DFT results

With HSE12s, we obtain for CdHg₂SeTe₂ in Cmc2₁ a calculated direct band gap of 0.537 eV. With LAK, we obtain for AgInSe₂ in Pna2₁ a calculated direct band gap of 0.894 eV. When AgInSe2 (chalcopyrite, I-42d) is measured, the band gap is 1.2 eV (298 K). With HSE12s, we obtain for a (100)-oriented slab of Ba₂MgAsSb (thickness: approx. 10 Å, indexing: ordered cell, substitution: Ca for outermost Ba) a calculated direct band gap of 1.318 eV. With OFR2, we obtain for a (112̄0)-oriented ordered Hg₀.₂Zn₀.₈S₀.₆Te₀.₄ surface in R3m (t_film = 8.1 Å) a calculated direct band gap of 1.601 eV. With HISS, we obtain for a (100)-oriented Gd2S3-type Sc₂O₃ surface (t_film = 5.6 Å) a calculated direct band gap of 6.086 eV. As measured, bulk Sc2O3 (Ia-3) has a band gap of 6.0 eV (approximate). Calculations on a (010)-oriented BaSI surface in C2/m (t_film = 12.7 Å) with SOGGA yield a calculated direct band gap of 1.591 eV. Calculations on a (100)-oriented Mg₂CuInS₄ surface in I4̄2m (t_film = 11.2 Å) with HSE06 yield a calculated direct band gap of 2.530 eV. Calculations on an atomically thin sheet of Pt₃NiO₈ in R3̄m (N = 2 layers) with HISS yield a calculated direct band gap of 2.646 eV and a directional harmonic mean hole mass ⟨1/mh*⟩⁻¹ of 2.684 mₑ. Calculations on the (11-20) surface of CdCN2 in R-3m (15.9 Å film) with sX-LDA yield a calculated direct band gap of 2.888 eV. With r2SCAN, we obtain for the (110) surface of Ba2Nb2O7 in C2/m (6.2 Å film) a calculated direct band gap of 4.522 eV. With vdW-DF3-opt2, we obtain for Zn6S5Te in C2 a calculated direct band gap of 1.425 eV. With HSE06, we obtain for a (010)-oriented slab of Ge₉C (thickness ≈ 8 Å) a calculated direct band gap of 0.506 eV. Calculations on a (010)-oriented Y₂SSe₂ surface in Immm (t_film = 5.6 Å) with mBEEF yield a calculated direct band gap of 2.450 eV. With HSE06, we obtain for Ba₂ThAg₂Se₅ in C2/m a calculated direct band gap of 2.098 eV. With PBEsol, we obtain for a (010)-oriented slab of BaMgF₄ (approximately 7 Å thick, with H on the outermost F sites) a calculated direct band gap of 3.200 eV. Calculations on a (112̄0)-oriented ordered In₀.₂₅Ga₀.₅Al₀.₂₅P surface in P3m1 (t_film = 3.9 Å) with HISS yield a calculated direct band gap of 3.137 eV. With r²SCAN+SOC, we obtain for a (001)-oriented LuMoO₄Cl surface in P1̄ (t_film = 13.0 Å) a calculated direct band gap of 2.762 eV. With r2SCAN, we obtain for a (100)-oriented KAuTe₂ surface in P4/mbm (t_film = 8.0 Å) a calculated direct band gap of 1.327 eV. With HISS, we obtain for a (100)-oriented RbCuO₂ surface in Cmcm (t_film = 4.9 Å) a calculated direct band gap of 4.205 eV. With HISS+SOC, we obtain for the (010) surface of ZnSnAsSb in Cc (8.6 Å film) a calculated direct band gap of 1.376 eV. Calculations on the (110) surface of BaAgSbSe3 in P21/m (11.3 Å film) with PBEsol yield a calculated direct band gap of 1.199 eV. Calculations on ordered Sn₀.₅Ge₀.₅Se in P2₁/m with HISS yield a calculated direct band gap of 1.533 eV. With HISS, we obtain for the (100) surface of SrHN in Cmcm (12.9 Å film) a calculated direct band gap of 2.126 eV. With HSE06, we obtain for GeSe in R3̄m a calculated direct band gap of 0.407 eV. As measured, GeSe (orthorhombic layered, Pnma) has a smallest direct gap of 1.21 eV (300 K, photoreflectance). With HISS, we obtain for a (001)-oriented Ca₃VN₃ surface in Cmcm (t_film = 5.0 Å) a calculated direct band gap of 1.889 eV. With HSE06, we obtain for a (010)-oriented RbLiCdS₂ surface in C2/m (t_film = 8.4 Å) a calculated direct band gap of 2.828 eV. With HISS, we obtain for a (112̄0)-oriented Rb₂YScS₄ surface in P3̄m1 (t_film = 7.8 Å) a calculated direct band gap of 3.788 eV. Calculations on Cs₂Rb₂OAt₂ in I4/mmm with PBEsol yield a calculated direct band gap of 0.975 eV. With evGW0@r²SCAN, we obtain for a (110)-oriented NaAlSe₂ surface in I4̄2d (t_film = 7.0 Å) a calculated direct band gap of 5.462 eV. Calculations on a (100)-oriented LaInOSe₂ surface in P4/nmm (t_film = 8.2 Å) with HSE06 yield a calculated direct band gap of 2.399 eV. Calculations on an atomically thin sheet of CuSe₂Cl in P2₁/c (1-layer-thick film) with HSE06+D3(BJ) yield a calculated direct band gap of 2.035 eV and a directional harmonic mean hole mass ⟨1/mh*⟩⁻¹ of 0.758 mₑ. In the lab, bulk CuSe2Cl (P21/c) shows a band gap of 1.45 eV. Calculations on a (101̄0)-oriented Rb₃HCl₂ surface in P3̄m1 (t_film = 11.7 Å) with PBEsol yield a calculated direct band gap of 2.788 eV.